Within DFT-r2SCAN, Nb5Pt (No. 12) (remark: without LO-TO splitting) is found to have a top zone-centre optical mode of 244 cm-1.
Within MACE-MPA-0 (machine-learned potential), CaMg3H4N4 (No. 3) is found to have a mean atomic volume of 10.9 A^3/atom.
ordered In0.8Al0.2P0.2Sb0.8 (No. 160) was studied in mBEEF, where its mean atomic volume equals 32.0 A^3/atom.
TiCo2Ge (No. 225) (in the unit cell of TiCo2Si) was studied in WC, where its electronic DOS in a window of about ±0.2 eV centered on the Fermi energy equals 0.424 states/eV per atom, its mean Fermi velocity ⟨vF⟩ equals 2.524 10⁵ m/s, its spin polarisation in the vicinity of the Fermi level equals 20.10 % and its largest local spin magnetic moment μ_spin equals 0.988 μ_B.
Within DFT-PBEsol, ordered Na2LiP0.5Sb0.5 (No. 38) is found to have an average electron effective mass of 0.11 m_e.
RbKAuAs (No. 40) (P = 1.5 GPa) was studied in DFT-PBEsol (remark: without LO-TO splitting), where its top zone-centre optical mode equals 221 cm-1.
SrLaAg2Si2 (No. 164) was studied in DFT-HSE06, where its electronic DOS in a window of about ±0.2 eV centered on the Fermi energy equals 0.370 states/eV per atom.
Within DFT (LDA), Al2BiSbTe4 (No. 10) is found to have a lowest optical phonon frequency at Γ (imaginary shown as negative) of 22.58 cm-1.
Within DFT-r2SCAN, FrRuF6 (R-3m) (remark: without LO-TO splitting) is found to have a top zone-centre optical mode of 648 cm-1.
TiSnS2Te2 (No. 5) was studied in DFT-HSE06, where its average electron effective mass equals 1.14 m_e.
Within DFT-PBEsol, ScInN2 (Pmmn) (-3% uniaxial strain along [001]) is found to have a theoretical band gap Eg of 1.76 eV.
Na3Hg2In3Te8 (No. 81) was studied in PBE0, where its theoretical band gap Eg equals 1.85 eV.
In the lab, Na3PO4 (P-421c) shows a cohesive energy of 3550.7 kJ/mol (298 K). Within AFQMC, Na3PO4 (I-42m) is found to have a cohesive energy Ec of 4.590 eV/atom.
Within DFT-r2SCAN, GeSi3 (P3m1) (-1.2% biaxial strain in the (0001) plane) is found to have an a-axis lattice constant of 3.819 angstrom, a cell length c of 6.415 angstrom, a mass per unit volume of 3.215 g/cc, an average distance from each atom to its closest neighbor of 2.353 angstrom, a shortest Ge–neighbor distance in the first coordination shell of 2.363 angstrom and a largest Ge–ligand distance in the first coordination shell of 2.408 angstrom.
Experimentally, Mg0.4Cd0.6Te (alloy, F-43m) has a band gap of 2.35 eV (film, 5 K). ordered Mg0.4Cd0.6Te (No. 160) was studied in B1WC, where its theoretical band gap Eg equals 1.99 eV.
Within r²SCAN+SOC, SnGe2C (R3m) (at 2 GPa) is found to have an electronic DOS in a window of about ±0.2 eV centered on the Fermi energy of 0.039 states/eV per atom.
Within DFT-HSE06, CdSnO3 (Pnma) is found to have a mean atomic volume of 12.1 A^3/atom.
Within PET-MAD-S 1.6 (machine-learned potential), AlB2N3 (No. 36) is found to have a κl,avg (300 K) of 111.8 W m⁻¹ K⁻¹ and an isotopically pure lattice thermal conductivity κ_pure at 300 K, averaged over x, y and z of 116.5 W m⁻¹ K⁻¹.
Within OFR2, Ti2NbAl3 (No. 65) is found to have a mean atomic volume of 16.0 A^3/atom.
Within vdW-DF-cx, Hf2Mn3Fe (No. 166) (+2% [0001] uniaxial strain, lateral dimensions fixed) is found to have an electronic DOS in a window of about ±0.2 eV centered on the Fermi energy of 0.985 states/eV per atom, a spin polarisation in the vicinity of the Fermi level of 0.19 % and a largest local spin magnetic moment μ_spin of 1.463 μ_B.
Within DFT-PBEsol, SrCaY2Au4Zn4 (C2/m) (-1.2% biaxial strain in the (001) plane) (remark: without LO-TO splitting) is found to have a top zone-centre optical mode of 196 cm-1.
ZrVRu2 (Fm-3m) was studied in HISS (remark: without LO-TO splitting), where its top zone-centre optical mode equals 241 cm-1.
V4SnO2Se (No. 187) was studied in DFT-PBEsol, where its mean atomic volume equals 12.7 A^3/atom.
Within AM05, In2Ga3BAs6 (No. 25) (remark: doubtful: the gap is so narrow that the bands may be crossed or inverted) is found to have a theoretical minimum direct band gap of 0.029 eV.